Calculated properties

Calculations on galaxite (manganese aluminate) with r2SCAN+U yield a ΔEf of -3.0 eV atom⁻¹. Measurements on it find a formation enthalpy of -2100 kJ/mol, or -3.11 eV/atom (298 K, thermochemical tables).
With diffusion Monte Carlo on cohesion (with LDA's fixed nodes, against r2SCAN), we obtain for zinc-blende AlAs in F-43m a DMC correction to E_coh of -0.01 eV atom⁻¹.
Calculations on cementite-type Pd3Si with r²SCAN yield a bulk modulus of 175 GPa.
With r²SCAN, we obtain for the (100) surface of MgCdGe2P4 in I-4 a surface formation energy of 0.9 J/m^2.